Simulation summary

When Mg2Zn3Se4Te in Imm2 (at 2 GPa) is calculated with DFT-PBEsol, the volume per atom is 24.1 A^3/atom.
We ran PET-OMat-S (machine-learned potential) on Er3Sb2Te in P-3m1 and found that its volume per atom is 29.0 A^3/atom.
When trigonal TaHfMo$_{4}$ in P$\bar{3}$m1 is calculated with DFT-r2SCAN, the volume per atom is 16.7 A^3/atom.
When ZnHgTe2 in P3m1 is calculated with DFT-r2SCAN, the volume per atom is 32.0 A^3/atom.
We ran DFT-PBEsol on rocksalt zinc(II) oxide in Fm$\bar{3}$m and found that its volume per atom is 9.8 A^3/atom. When ZnO (P63mc) is measured, the volume is 11.90 Å³/atom (293 K, diffraction).
When tetragonal Pd$_{8}$Zn in I4/mmm is calculated with optPBE-vdW, the volume per atom is 15.3 A^3/atom.
We ran DFT-HSE06 on CdHgSe2 in P-4m2 (at 8 GPa) and found that its volume per atom is 25.9 A^3/atom.
When monoclinic BeZn$_{3}$Hg$_{2}$S$_{5}$Se in Cm is calculated with DFT-PBEsol, the volume per atom is 20.6 A^3/atom.
When Sn2Si3 in Imm2 (at 3 GPa) is calculated with DFT-HSE06, the volume per atom is 24.5 A^3/atom.
When tetragonal Cu$_{2}$TlGaS$_{4}$ in I$\bar{4}$ is calculated with MACE-MPA-0 (machine-learned potential), the volume per atom is 20.9 A^3/atom.
We ran PET-MAD-S 1.6+D3(BJ) (machine-learned potential) on KGeSb in P3m1 and found that its volume per atom is 31.0 A^3/atom.
We ran DFT-HSE06 on TaNb3C2Sb2 in P3m1 and found that its volume per atom is 15.7 A^3/atom.
When tetragonal Ba$_{2}$Al$_{2}$O$_{5}$ in I$\bar{4}$2m is calculated with DFT-r2SCAN, the volume per atom is 14.4 A^3/atom.
When monoclinic CsRbLi$_{2}$Mg$_{2}$O$_{4}$ in Cm is calculated with DFT-PBEsol, the volume per atom is 14.4 A^3/atom.
When CaHfO3 in Imma is calculated with vdW-DF-cx, the volume per atom is 12.8 A^3/atom.
We ran PET-OMat-S (machine-learned potential) on rhombohedral manganese(II) hexafluorotitanate (MnTiF$_{6}$) in R$\bar{3}$ and found that its volume per atom is 15.7 A^3/atom.